Within RPBE, 4H-SiC in P63mc (+1.6% biaxial strain in the (0001) plane) is found to have a volume of 11 Å3/atom. Experimentally, unstrained SiC (51-layer polytype, R3m) has a volume of 10.34 Å³/atom (diffraction).
Within PET-OMAD-S (machine-learned potential), BeCdNCl in P3m1 (at 5 GPa) is found to have a min. optical phonon freq. at Γ (imag. as negative) of 89.97 1/cm.
Ti12In2TlSn in P-6m2 (+1.5% uniaxial strain along [0001]) was studied in PBEsol, where its volume equals 18 Å3/atom.
O5 Sb2 in P2_1/c (ε_biax = +1.6% in the (100) plane, all other strains zero) was studied in PET-MAD-S 1.6 (machine-learned potential), where its energy relative to the unstrained structure equals 7.114 meV/atom and its average in-plane stress (tensile positive) equals 5.989 GPa.
CoFe intermetallic in R-3m was studied in r2SCAN, where its magnetic moment per atom equals 2.3 μB per atom. When CoFe (ordered CsCl type, Pm-3m) is measured, the saturation moment per atom is 2.5 μB (298 K, atomically ordered, approximate value).
Mn6SnGe (manganese tin germanide) in P4/mmm (uniaxially strained by +1% along [100]) was studied in SevenNet-l3i5 (machine-learned potential) (remark: not the ground state), where its energy relative to the unstrained structure equals 0.599 meV/atom and its uniaxial normal stress (compression negative) equals 1.394 GPa.
PtPdNi2Si4 (platinum palladium nickel silicide) in Pm (ε_biax = +2.4% in the (100) plane, all other strains zero) was studied in PBEsol, where its N(E) within ~0.4 eV of EF equals 0.304 states/eV per atom, its energy relative to the unstrained structure equals 18.43 meV/atom and its average in-plane stress (tensile positive) equals 8.674 GPa.
Pb3Sn5 intermetallic in C222 was studied in SevenNet-l3i5 (machine-learned potential), where its formation enthalpy equals 0.0 eV/atom.
Within r2SCAN+D3(BJ)-ATM, Lu2Ti2O7 in Fd-3m (on the lattice of Lu2Hf2O7) is found to have a computed VBM–CBM gap of 3.0 eV.
WTi3O8 in Cmmm was studied in r2SCAN (remark: doubtful: it includes the strain energy of another functional's geometry), where its formation enthalpy equals -3.0 eV/atom.
Within PBE, Co3NiSi8 (cobalt nickel silicide) in R-3m ((10-10) biaxial strain, ε = +1%) is found to have an out-of-plane strain normal to (10-10) of -0.893 %.
Ge1 O4 Zr1 in Cmmm was studied in AM05 (remark: without LO-TO splitting), where its highest phonon wavenumber at q = 0 (without LO–TO splitting) equals 767 1/cm. In experiments on Ge1 O4 Zr1 (I41/a), the highest zone-centre phonon is 802 cm⁻¹ (powder, Raman spectroscopy).